crystal, space group, case, functional, remark, result, experiment
Ba2OTe, No. 156, at p = 4.5 GPa, PBE, doubtful, "relative permittivity εr (electronic contribution, averaged over directions) 5.544", -
cubic lead titanium oxide, -, -, HSE06, -, theoretical min. direct gap 2.750 eV, -
ScAuGe, P63mc, +2% biaxial strain in the (11-20) plane, r2SCAN, -, unit cell dimension a 4.371 Å; cell length c 7.054 Å; density 9.126 g cm⁻³; mean nearest-neighbour distance 2.685 Å; shortest Ge–neighbor distance in the first coordination shell 2.605 Å; maximum distance from Ge to its first-shell neighbors 3.368 Å, "unstrained ScAuGe (P63mc): a = 4.308, c = 6.846 Å (diffraction)"
Y3Sc4InN8, No. 6, -, LAK, -, directional harmonic mean hole mass ⟨1/mh*⟩⁻¹ 0.494 m_0, -
rutile germanium oxide, -, "+1.5% strain along the [110] axis, no transverse cell relaxation", PET-OMat-S (machine-learned potential), without LO-TO splitting, highest-frequency Γ mode without LO–TO splitting 765 cm-1, "unstrained GeO2 (rutile-type, P42/mnm): highest zone-centre phonon 873 cm⁻¹ (300 K, micro-Raman spectroscopy)"
Tm2Co6Ge3, P-62m, -, PBE, -, atomic volume 14.9 A^3/atom, -
fluorite-type CoSi2, Fm-3m, +1.6% biaxial strain in the (001) plane, PBEsol, -, lowest optical phonon frequency at Γ (imaginary shown as negative) 319.6 cm-1, -
Ba2ZrTiO6, P4/mmm, -, LDA, -, theoretical VBM–CBM gap 2.18 eV, "Ba2ZrTiO6 (alloy, Pm-3m): band gap 3.3 eV (diffuse reflectance)"